Calculated properties

[optB86b-vdW] ZrSe5 (space group Cmcm), -2.4% uniaxial strain along [001]: elastic strain energy = 3.715 meV atom⁻¹, uniaxial stress σ (positive in tension) = -1.878 GPa
[SCAN+rVV10] Hf2Ti2Ru (space group R-3m, rhombohedral), on the lattice of Ti2Nb2Ru: density of states within about 0.2 eV of the Fermi energy = 0.887 states/eV per atom
[SCAN+rVV10] open-framework Si (Si24): calculated direct gap E_g,dir = 0.773 eV [experiment: smallest direct gap = 1.51 eV (single crystal, optical absorption)]
[MACE-MPA-0 (machine-learned potential)] SrLa (space group P4/nmm, tetragonal) (remark: without LO-TO splitting): maximum zone-center phonon frequency (no LO-TO splitting) = 109 cm⁻¹
[GGA-PBEsol] TiTaNb2W4 (space group C2/m, monoclinic) (remark: without LO-TO splitting): maximum zone-center phonon frequency (no LO-TO splitting) = 285 cm⁻¹
[GGA-PBEsol] Zr4NiGa (space group I422, tetragonal): lowest zone-center optical phonon frequency (negative if imaginary) = -33.79 cm⁻¹
[GGA-PBEsol] LiYSSe (space group R3m, rhombohedral): formation energy = -1.81 eV atom⁻¹
[r2SCAN meta-GGA] Mg3Pd6Ag2Au (space group C2/m), -0.8% biaxial strain in the (001) plane: lowest zone-center optical phonon frequency (negative if imaginary) = 50.18 cm⁻¹